BaCaBi2O4I2 (Amm2, orthorhombic)
functional: PBEsol
volume: 22.8 Å³ per atom

YZn2Ge (P4/mmm), +1.6% biaxial strain in the (001) plane
functional: r2SCAN
volume: 19.1 Å³ per atom

MgZrNi2 (Immm, orthorhombic)
functional: PBEsol
volume: 14.7 Å³ per atom

Mg2Zn2CdO5 (Cm)
functional: MS-PBEl
volume: 13.0 Å³ per atom

ScPb2TaO6 (Amm2, orthorhombic)
functional: r2SCAN
volume: 13.8 Å³ per atom

ordered Sn0.5Si0.5C3 (P3m1, trigonal)
functional: GFN1-xTB (tight binding)
volume: 8.8 Å³ per atom

AuCuIn4 (P4/mmm, tetragonal), +0.5% isotropic strain within the (110) plane
functional: HSE06
volume: 22.6 Å³ per atom

YPd2Al3 (P6/mmm, hexagonal), -1.5% isotropic strain within the (10-10) plane
functional: PBEsol
volume: 16.9 Å³ per atom

B3N2As (P3m1, trigonal), at p = 8 GPa
functional: GFN1-xTB (tight binding)
volume: 8.1 Å³ per atom

Sb2Se2Te (R-3m), at 3 GPa
functional: rev-vdW-DF2
volume: 27.0 Å³ per atom
observed: Sb2Se2Te (R3m) at ambient pressure: volume = 28.79 Å³/atom (diffraction)

NbMoAgAl5 (Pmm2, orthorhombic)
functional: MACE-MPA-0 (machine-learned potential)
volume: 15.5 Å³ per atom

ScCo2Sn (Fm-3m, cubic), -1.5% isotropic strain within the (001) plane
functional: PET-OMat-S (machine-learned potential)
volume: 14.7 Å³ per atom
observed: unstrained ScCo2Sn (Fm-3m): volume = 14.81 Å³/atom (diffraction)

Sc2Co2MnFeGe4 (C222)
functional: MACE-MPA-0 (machine-learned potential)
remark: not the ground state
volume: 15.1 Å³ per atom

MgSi2O5 (Cmcm, orthorhombic)
functional: r2SCAN
volume: 9.5 Å³ per atom

CaYPt4In2 (P-6m2, hexagonal)
functional: PET-OMat-S (machine-learned potential)
volume: 20.9 Å³ per atom

Ti8Pd (I4/mmm, tetragonal)
functional: PBEsol
volume: 16.1 Å³ per atom

ordered W0.75Mo0.25 (Cmcm, orthorhombic)
functional: r2SCAN
volume: 15.8 Å³ per atom

NaIn2GaF6 (Fm-3m, cubic)
functional: PBEsol
volume: 14.8 Å³ per atom

LiGaC (F-43m, cubic)
functional: PET-OMat-S (machine-learned potential)
volume: 10.3 Å³ per atom

In3Al2N4As (R3m, rhombohedral), -1% isotropic strain within the (10-10) plane
functional: HSE06
volume: 15.4 Å³ per atom

Si3C2 (Cm, monoclinic), +1.6% isotropic strain within the (001) plane
functional: HSE06
volume: 12.0 Å³ per atom

Hg4SiGe3Te4 (P3m1, trigonal), -2.25% isotropic strain within the (0001) plane
functional: LDA
volume: 24.3 Å³ per atom

CaCu2In (Pmma, orthorhombic)
functional: HSE12s
volume: 20.1 Å³ per atom

PbGeP2 (I-42d)
functional: r2SCAN
volume: 24.0 Å³ per atom

SnSeTe (P-3m1, trigonal)
functional: rev-vdW-DF2
volume: 29.0 Å³ per atom

CaPb2SnTe4 (P2/m, monoclinic)
functional: WC
volume: 32.4 Å³ per atom

Pb2SnSTe2 (P3m1, trigonal), +0.8% isotropic strain within the (0001) plane
functional: vdW-DF3-opt2
volume: 31.0 Å³ per atom

Sr3In4O9 (R32)
functional: PBEsol+D3
volume: 14.7 Å³ per atom

SrPdAl3 (Fmm2)
functional: HSE03
volume: 21.0 Å³ per atom

CdGa4Bi4Se (R3m, rhombohedral)
functional: r2SCAN
volume: 31.5 Å³ per atom

ZrTiAu2Al2 (C2/m, monoclinic)
functional: EAM (force field)
remark: doubtful: it relaxed to a cell whose proportions differ from the given one's by over 8%
volume: 18.9 Å³ per atom

NiAs-type SnCu, +1% isotropic strain within the (0001) plane
functional: r2SCAN+SOC
volume: 18.8 Å³ per atom
observed: unstrained SnCu (P63/mmc): volume = 19.33 Å³/atom (diffraction)